DFT results

Within DFT (PBE), TiSi3C4 in P3m1 is found to have a shear modulus (Hill average) of 97.05 GPa, a Young's modulus (Hill average) of 249.7 GPa, an elastic constant C11 of 403.5 GPa, an elastic constant C12 of 101.8 GPa and an elastic constant C13 of 76.10 GPa.
CrO3 in Ama2 (-0.75% uniaxial strain along [001]) was studied in PBE+D3(BJ), where its calculated smallest direct gap equals 1.994 eV. Experiment gives unstrained CrO3 (Ama2) a band gap of 2.0 eV.
Within vdW-DF-cx, intermetallic AuCu3Sn4 in Pmma is found to have a volume of 20.0 Å³/atom.
ordered SnS0.5Se0.5 in R-3m (pressure: 0.5 GPa) was studied in DFT (PBE) (remark: without LO-TO splitting), where its top optical phonon equals 180 cm-1.
3R-LiTiS2 in R-3m was studied in DFT (PBEsol), where its elastic Debye temperature equals 513.9 K.
Within r2SCAN meta-GGA, RbLaS2 in R-3m (-2.4% biaxial strain in the (10-10) plane) is found to have a lattice constant c of 22.42 Å, a density of 4.006 g/cm³, a mean distance to the nearest neighbour of 3.003 Å, a shortest distance from La to its first shell of neighbours of 2.896 Å, a longest distance from La to its first shell of neighbours of 2.929 Å and a strain normal to the (10-10) plane of 1.606 %. Experimentally, unstrained RbLaS2 (R-3m) has a = 4.292, c = 22.89 Å (Guinier powder diffraction).
Within DFT (PBEsol), wurtzite magnesium oxide (biaxially strained by +3% in the (11-20) plane) is found to have a volume of 12.2 Å³/atom. When unstrained MgO (Fm-3m) is measured, the volume is 9.34 Å³/atom (diffraction).
intermetallic LiNi3Cu3Sn in Amm2 (-2.4% biaxial (100) strain at constant perpendicular cell length) was studied in r2SCAN meta-GGA, where its mean distance to the nearest neighbour equals 2.473 Å, its shortest distance from Cu to its first shell of neighbours equals 2.448 Å and its longest distance from Cu to its first shell of neighbours equals 2.645 Å.
Within MACE-MPA-0 (machine-learned potential), LaTaO4 (lanthanum tantalate) in I-4m2 is found to have an energy of formation of -3.33 eV/atom.
Within DFT (PBEsol), zirconium niobium iridium silicide (ZrNb2IrSi4) in Pm is found to have a volume of 15.2 Å³/atom.
Within DFT (PBEsol), Mo4Ta2CN5 in P3m1 (biaxially strained by +1% in the (0001) plane) is found to have a density of states within about 0.4 eV of the Fermi level of 0.401 states/eV per atom.
Within DFT (PBE), Pt2BC2 in I4/mmm (remark: without LO-TO splitting) is found to have a top optical phonon of 1504 cm-1.
Within HSE06@PBE, GeBi4Te7 in P-3m1 (biaxially strained by +2% in the (0001) plane) (remark: doubtful: the step to a band edge, which was taken from another method's bands, may not hold here) is found to have a calculated band gap of 0.53 eV. Experimentally, unstrained GeBi4Te7 (P-3m1) has a band gap of 0.21 eV (powder, temperature dependence of resistivity in the intrinsic region).
intermetallic AuPb2Sn2 in Ccc2 was studied in r2SCAN meta-GGA, where its volume equals 27.4 Å³/atom.
intermetallic ZrCu in Pm-3m (biaxially strained by +1.5% in the (001) plane) was studied in DFT (PBE) (remark: doubtful), where its mean in-plane stress, positive in tension equals 0.795 GPa.
YbNb2O6 in P4/mmm was studied in MACE-MPA-0 (machine-learned potential) (remark: without LO-TO splitting), where its top optical phonon equals 825 cm-1.